Formula  Space group  Case  Theory  Remark  Result  observed
Na4SSe  P4/mmm  -1% biaxial strain in the (001) plane  DFT (LDA)  -  theoretical min. direct gap 2.162 eV  -
ordered W0.75Mo0.25  P2/m, no. 10  ε_biax = -1.6% in the (100) plane  DFT-PBE  -  distance from W to its farthest first-shell neighbor 2.797 Å; out-of-plane strain ε_⊥ for the (100) orientation 1.420 %  -
Mo4SeTe7  P3m1  -  optB88-vdW  -  theoretical bandgap 0.40 eV  -
ZrTi3O8  Cm  +3% uniaxial strain along [100]  rigid-ion Morse (force field)  -  strain energy 3.270 meV per atom; uniaxial normal stress (compression negative) 2.741 GPa  -
InNbC2  P3m1, no. 156  P3m1-ordered, unlike-pair fraction 12%  MACE-MPA-0 (machine-learned potential)  -  formation energy per atom 0.55 eV per atom  -
magnesium tin nitride  R3m, no. 160  -  DFT-r2SCAN  -  cell volume per atom 14.1 Å³ per atom  -
TiMoN2  Pmm2, no. 25  -  SevenNet-0 (machine-learned potential)  -  cell volume per atom 10.0 Å³ per atom  -
ordered Hf1.5Zr0.5N  Amm2, no. 38  5 GPa  AM05  -  cell volume per atom 14.9 Å³ per atom  -
ZnHgTe2  P3m1  -  DFT-r2SCAN  -  bulk modulus B 43 GPa  -
In2SbBr  Cm, no. 8  -  PBE+D3(BJ)  -  cell volume per atom 32.9 Å³ per atom  -
MgCoAu  Amm2  at 5 GPa  DFT-r2SCAN  -  magnetic moment per atom 0.59 Bohr magnetons per atom  -
CdSnSb2  R3m, no. 160  -  DFT-PBE  -  near-Fermi-level density of states (DOS, window half-width ≈ 0.2 eV) 0.243 states/eV per atom; average electron speed at the Fermi level 4.286 10⁵ m/s; VRH shear modulus G 12.51 GPa; Young's modulus (Voigt–Reuss–Hill average) 33.51 GPa; elastic constant C11 56.40 GPa; elastic constant C12 33.38 GPa  -
Cu2Ga2SSe3  C2  -  PET-OMAD-S (machine-learned potential)  -  lowest zone-centre optic mode frequency (negative when imaginary) 60.20 cm-1  -
ordered Na0.75Li0.25FeSe2  P1, no. 1  -  DFT-PBEsol  doubtful: it includes the strain energy of another functional's geometry  formation energy per atom -0.49 eV per atom  -
ordered Ta0.5Nb0.5MoNi6  Pmm2, no. 25  ε_biax = -1.5% in the (001) plane  MACE-MPA-0 (machine-learned potential)  -  cell volume per atom 11.9 Å³ per atom  -
Ba2CaTeO6  I4/m  -  DFT-PBE  without LO-TO splitting  top zone-centre optical mode 701 cm-1  Ba2CaTeO6 (Fm-3m): highest zone-centre phonon 748 cm⁻¹ (powder, Raman)
CuPt-ordered In0.5Ga0.5P  R3m, no. 160  -  DFT-PBE  without LO-TO splitting  top zone-centre optical mode 339 cm-1  In0.5Ga0.5P (alloy, F-43m): highest zone-centre phonon 372 cm⁻¹ (infrared transmission)
HfZr2O6  P-3m1, no. 164  2 GPa  DFT-PBE  -  electron band mass 0.91 m_0  -
Na5LiSe6  P-62m, no. 189  6 GPa  DFT (LDA)  -  theoretical bandgap 0.00 eV  -
Ag3Cu3Pb2  Pmm2, no. 25  -  RPBE  -  near-Fermi-level density of states (DOS, window half-width ≈ 0.2 eV) 0.274 states/eV per atom  -
boron nitride  -  freestanding sheet  PET-OMat-S+D3(BJ) (machine-learned potential)  -  lowest zone-centre optic mode frequency (negative when imaginary) 786.4 cm-1  -
gamma-molybdenum monocarbide  P-6m2, no. 187  6 GPa  RPBE  without LO-TO splitting  top zone-centre optical mode 608 cm-1  -
GeSi11  Cm, no. 8  -  GFN1-xTB (tight binding)  -  cell volume per atom 22.2 Å³ per atom  -
Fe3NiB2  Fmm2  -  DFT-PBEsol  -  magnetic moment per atom 0.88 Bohr magnetons per atom  -
Sn3S4Se2  P-3m1, no. 164  -  DFT-PBEsol  -  orientationally averaged effective hole mass (harmonic average) 0.690 m_0  -
Cd2NiTa2O8  C2/c, no. 15  -  PBE+U  -  cell volume per atom 12.6 Å³ per atom  -
AuFeTe2  P-3m1  -  DFT (LDA)  doubtful: it includes the strain energy of another functional's geometry  formation energy per atom 0.10 eV per atom  -
LaInTe3  P3m1, no. 156  -  PBE+D3(BJ)  -  formation energy per atom -0.83 eV per atom  -
TiW  Cmmm, no. 65  ε_[001] = +1.2%, uniaxial  DFT-PBE  -  lowest zone-centre optic mode frequency (negative when imaginary) 142.6 cm-1  -
ordered Cd0.75Zn0.25S0.375Se0.625  R3m, no. 160  -  DFT-PBE  doubtful  near-Fermi-level density of states (DOS, window half-width ≈ 0.4 eV) 0.151 states/eV per atom  -
ZnMnO2  P4mm  -  rev-vdW-DF2  -  formation energy per atom -1.21 eV per atom  -
Co2Al5  P63/mmc, no. 194  ε_biax = +1.6% in the (0001) plane  DFT-PBE  -  near-Fermi-level density of states (DOS, window half-width ≈ 0.4 eV) 0.293 states/eV per atom  -